Calculated properties

SevenNet-l3i5 (machine-learned potential) run on Y5SbAs4 [Immm] (remark: without LO-TO splitting) finished: highest-frequency Γ mode without LO–TO splitting = 188 cm⁻¹
PET-MAD-S 1.6 (machine-learned potential) run on Rh2 Sn1 Ti1 [I4/mmm] (remark: without LO-TO splitting) finished: highest-frequency Γ mode without LO–TO splitting = 235 cm⁻¹
DFT-PBEsol run on half-Heusler VFeSb (remark: without LO-TO splitting) finished: highest-frequency Γ mode without LO–TO splitting = 283 cm⁻¹
DFT-PBEsol run on Al1 Co1 Mn2 [F-43m], uniaxial [001] strain of +1%, laterally clamped (remark: doubtful; without LO-TO splitting) finished: highest-frequency Γ mode without LO–TO splitting = 376 cm⁻¹
DFT (LDA) run on Cs2RuO2Cl4 [I4/mmm] (remark: without LO-TO splitting) finished: highest-frequency Γ mode without LO–TO splitting = 911 cm⁻¹
DFT-PBEsol run on Cd1 Pt1 Rh2 [Cmmm], constrained to the PtRh2Zn lattice (remark: without LO-TO splitting) finished: highest-frequency Γ mode without LO–TO splitting = 287 cm⁻¹
DFT-r2SCAN run on Ag1 Au4 Ba2 Mg1 Zn4 [C2/m] (remark: without LO-TO splitting) finished: highest-frequency Γ mode without LO–TO splitting = 226 cm⁻¹
DFT-PBEsol run on CsCl-type MnPd (remark: not the ground state; without LO-TO splitting) finished: highest-frequency Γ mode without LO–TO splitting = 210 cm⁻¹
DFT-r2SCAN run on Al2 Ga1 N3 [I4/mmm] (remark: without LO-TO splitting) finished: highest-frequency Γ mode without LO–TO splitting = 745 cm⁻¹
DFT-PBEsol run on O5 Pb1 Ti2 [Pmmn], at p = 3 GPa (remark: without LO-TO splitting) finished: highest-frequency Γ mode without LO–TO splitting = 765 cm⁻¹
DFT-PBEsol run on Al1 Ga3 N1 P3 [Pmm2] (remark: without LO-TO splitting) finished: highest-frequency Γ mode without LO–TO splitting = 520 cm⁻¹
rVV10 run on In5 N4 [R-3m], constrained to the Sc5N4 lattice (remark: without LO-TO splitting) finished: highest-frequency Γ mode without LO–TO splitting = 568 cm⁻¹
DFT-PBEsol run on Nb1 Sb1 Zr1 [I4/mmm], under biaxial strain of -1% in the (100) plane (remark: without LO-TO splitting) finished: highest-frequency Γ mode without LO–TO splitting = 247 cm⁻¹
MACE-MPA-0 (machine-learned potential) run on Co2 Ga1 Hf1 [P4/mmm], under biaxial strain of +1.5% in the (001) plane (remark: without LO-TO splitting) finished: highest-frequency Γ mode without LO–TO splitting = 185 cm⁻¹
DFT-PBEsol run on B2 Mo2 Pt1 [Immm] (remark: without LO-TO splitting) finished: highest-frequency Γ mode without LO–TO splitting = 809 cm⁻¹
PET-OMat-S (machine-learned potential) run on Co1 Ru1 V6 [Pm-3] (remark: without LO-TO splitting) finished: highest-frequency Γ mode without LO–TO splitting = 348 cm⁻¹
GFN1-xTB (tight binding) run on wurtzite silicon carbide, +1.2% [11-20]/[1-100] shear strain (remark: without LO-TO splitting) finished: highest-frequency Γ mode without LO–TO splitting = 712 cm⁻¹; vs experiment: unstrained SiC (3-layer polytype, F-43m): highest zone-centre phonon 795 cm⁻¹ (Raman)
HSE06+D3 run on F [I4/m] (remark: without LO-TO splitting) finished: highest-frequency Γ mode without LO–TO splitting = 1096 cm⁻¹
SevenNet-l3i5 (machine-learned potential) run on Mg1 S3 Y2 [P-3m1] (remark: without LO-TO splitting) finished: highest-frequency Γ mode without LO–TO splitting = 297 cm⁻¹
HSE06+D3(BJ) run on Ba1 Ga2 H6 [R3m] (remark: without LO-TO splitting) finished: highest-frequency Γ mode without LO–TO splitting = 1845 cm⁻¹
BEEF-vdW run on rhombohedral bismuth, -1.5% strain applied along the [1-100] axis (remark: without LO-TO splitting) finished: highest-frequency Γ mode without LO–TO splitting = 108 cm⁻¹; vs experiment: unstrained Bi (rhombohedral, R-3m): highest zone-centre phonon 90 cm⁻¹ (single crystal, 300 K, Raman scattering)
DFT-r2SCAN run on Ni1 Ru1 Y2 Zn1 [Imm2], under biaxial strain of -1% in the (001) plane (remark: without LO-TO splitting) finished: highest-frequency Γ mode without LO–TO splitting = 204 cm⁻¹
rev-vdW-DF2 run on Se2 Sn1 Ta1 [P-6m2], -2.25% strain applied along the [1-100] axis (remark: without LO-TO splitting) finished: highest-frequency Γ mode without LO–TO splitting = 278 cm⁻¹
DFT-HSE06 run on Sc2AsO2 [I4/mmm] (remark: without LO-TO splitting) finished: highest-frequency Γ mode without LO–TO splitting = 640 cm⁻¹
DFT-HSE06 run on Nb1 Si2 Ti2 [P4/mbm], +1.5% strain applied along the [110] axis (remark: without LO-TO splitting) finished: highest-frequency Γ mode without LO–TO splitting = 472 cm⁻¹
DFT-PBEsol run on Ge2 K1 La1 O6 [Imm2] (remark: without LO-TO splitting) finished: highest-frequency Γ mode without LO–TO splitting = 770 cm⁻¹
DFT-PBEsol run on Ca2 I1 P1 [P-3m1] (remark: without LO-TO splitting) finished: highest-frequency Γ mode without LO–TO splitting = 266 cm⁻¹
DFT-r2SCAN run on B2 AuMg [Pm-3m], under biaxial strain of +2.25% in the (001) plane (remark: without LO-TO splitting) finished: highest-frequency Γ mode without LO–TO splitting = 195 cm⁻¹
rVV10 run on 1T-HfSe2 [P-3m1], -1.6% uniaxial strain along [1-100] (remark: without LO-TO splitting) finished: highest-frequency Γ mode without LO–TO splitting = 209 cm⁻¹
optPBE-vdW run on Mg1 Pd2 Pt1 [P4/mmm], under biaxial strain of -2% in the (001) plane (remark: without LO-TO splitting) finished: highest-frequency Γ mode without LO–TO splitting = 261 cm⁻¹
BEEF-vdW run on CaCu [Cmcm], on the lattice of SrCu (remark: without LO-TO splitting) finished: highest-frequency Γ mode without LO–TO splitting = 143 cm⁻¹
DFT-PBEsol run on NbPd4 [I4/m], -1% biaxial strain in the (001) plane (remark: without LO-TO splitting) finished: highest-frequency Γ mode without LO–TO splitting = 206 cm⁻¹